Experiment gives InSb (F-43m) a band gap of 0.16 eV. Within LAK, zinc-blende indium antimonide (No. 216) is found to have a theoretical bandgap energy of 0.00 eV.
La₂GeSiO₇ (No. 8) was studied in PBE, where its formation energy from the elements equals -2.85 eV per atom.
Mn₉Ni₃O₁₆ (No. 5) was studied in PBE+U, where its highest spin magnetic moment among all atomic sites equals 4.550 Bohr magnetons.
Cd₃Zn₃S₄Se₂ (No. 156) (-1% biaxial strain in the (0001) plane) was studied in HSE06@PBE, where its theoretical bandgap energy equals 1.49 eV.
Measurements on unstrained ZnS (4H, P63mc) find a band gap of 3.85 eV. 4H-zinc sulphide (+1.6% biaxial strain in the (0001) plane) was studied in HSE03, where its theoretical minimum direct band gap equals 3.135 eV.
YScN₂ (No. 12) was studied in PBEsol, where its shortest bond length from Y to its first coordination sphere equals 2.317 Å and its longest Y–neighbour distance in the first coordination sphere equals 2.425 Å.
Within optB88-vdW, Mo2CoNiSi2 (R-3m) (remark: doubtful: it includes the strain energy of another functional's geometry) is found to have a formation energy from the elements of 0.13 eV per atom.
Bi2Sc2Se3Te3 (Cm) (at 1.5 GPa) was studied in PBE+D3(BJ) (remark: doubtful: the gap is so narrow that the bands may be inverted), where its hole eff. mass (directional harmonic avg.) equals 0.248 m₀.
Within rev-vdW-DF2, AgAuSe (No. 67) is found to have a hole eff. mass (directional harmonic avg.) of 0.619 m₀.
Sn₂Cd₂Se₃Te (No. 47) was studied in PBE, where its electronic density of states near the Fermi level (within about 0.2 eV) equals 0.186 states/eV per atom.
Within rev-vdW-DF2, AlBP₂ (No. 189) (remark: doubtful) is found to have a unit-cell edge length c of 6.563 Å.
Within WC, SrPbHf₂O₆ (No. 121) is found to have a theoretical minimum direct band gap of 3.425 eV.
Within rev-vdW-DF2, TiPtS₄ (No. 10) (remark: doubtful: the gap is so narrow that the bands may be inverted) is found to have a hole eff. mass (directional harmonic avg.) of 0.405 m₀.
As measured, unstrained NaNO3 (R-3c) has a volume of 12.69 Å³/atom (diffraction). Within PBE+D3, nitratine (sodium nitrate) (+2.4% biaxial strain in the (0001) plane) is found to have a V/N of 12.9 Å³/atom.
GaB₂N₃ (No. 12) was studied in r2SCAN+rVV10, where its formation energy from the elements equals -0.82 eV per atom.
niobium phosphide (No. 187) was studied in LDA, where its mean Fermi velocity ⟨vF⟩ equals 3.173 10⁵ m/s.
Experimentally, SiC (P63mc) has a band gap of 2.86 eV (6H, 300 K). Within r2SCAN+D3(BJ), 6H-SiC (P63mc) is found to have a theoretical bandgap energy of 2.40 eV.
KLaSn2Te6 (P4/mmm) was studied in PET-OMAD-S (machine-learned potential), where its V/N equals 36.6 Å³/atom.
Within PBEsol, Mg₂ZnO₃ (No. 139) (-0.8% uniaxial strain along [100]) is found to have a strain-induced change in total energy of 0.581 meV/atom and a uniaxial stress (tension positive) of -2.231 GPa.
Within HSEsol, chalcopyrite copper gallium sulfide (No. 122) (started as Cc) (remark: doubtful: it includes the strain energy of another functional's geometry) is found to have an E − E(I4̄2d) of -0.020 meV/atom.
Within MACE-MPA-0 (machine-learned potential), MgZnO2 (P3m1) (+1.6% uniaxial strain along [0001], other dimensions held) is found to have a strain-induced change in total energy of 1.704 meV/atom and a uniaxial stress (tension positive) of 2.779 GPa.
Within PBE, LiPt₆Pd (No. 123) (-3% uniaxial strain along [001], other dimensions held) is found to have an average nearest-neighbor distance of 2.706 Å, a shortest bond length from Li to its first coordination sphere of 2.686 Å and a longest Li–neighbour distance in the first coordination sphere of 2.766 Å.
Within PET-OMat-S (machine-learned potential), ScAlN₂ (No. 123) is found to have a C44 of 186.6 GPa.
Within r2SCAN+D3(BJ), CuAu-ordered Ga₂AsP is found to have a hole eff. mass (directional harmonic avg.) of 0.180 m₀.
Within PBE+D3(BJ), FeNbAs₂Cl₂ (No. 187) (no spin) is found to have a V/N of 17.9 Å³/atom.
When BaCd2P2 (P-3m1) is measured, a = 4.402 Å (powder, Guinier X-ray diffraction). BaCd2P2 (P-3m1) was studied in PBE, where its density equals 5.400 g/cm3, its average nearest-neighbor distance equals 2.804 Å, its lattice parameter a equals 4.451 Å, its unit-cell edge length c equals 7.601 Å and its avg. NN distance at the P site (4 neighbors) equals 2.712 Å.
Within r2SCAN, TaMo₂GeSi₅ (No. 8) is found to have a V/N of 14.0 Å³/atom.
MgAl₂ (No. 63) was studied in r2SCAN, where its electronic density of states near the Fermi level (within about 0.2 eV) equals 0.382 states/eV per atom.
Experiment gives NbO2 (P42/mnm) a formation enthalpy of -797 kJ/mol (rutile type). Within PBEsol, rutile niobium dioxide is found to have a formation energy from the elements of -2.62 eV per atom.
Within Stillinger-Weber (force field), Hg₃S₂Se (No. 8) (remark: without LO-TO splitting) is found to have a top zone-centre optical mode of 342 1/cm.
Within LDA, GeSiO4 (C2) (at 3 GPa) is found to have a lattice parameter a of 4.611 Å, a b lattice parameter of 8.717 Å, a unit-cell edge length c of 7.985 Å, a density of 3.409 g/cm3, an average nearest-neighbor distance of 1.646 Å and an avg. NN distance at the Ge site (4 neighbors) of 1.740 Å.
MgZn₂O₃ (No. 44) (+1.2% uniaxial strain along [001]) was studied in SevenNet-0 (machine-learned potential), where its V/N equals 12.4 Å³/atom.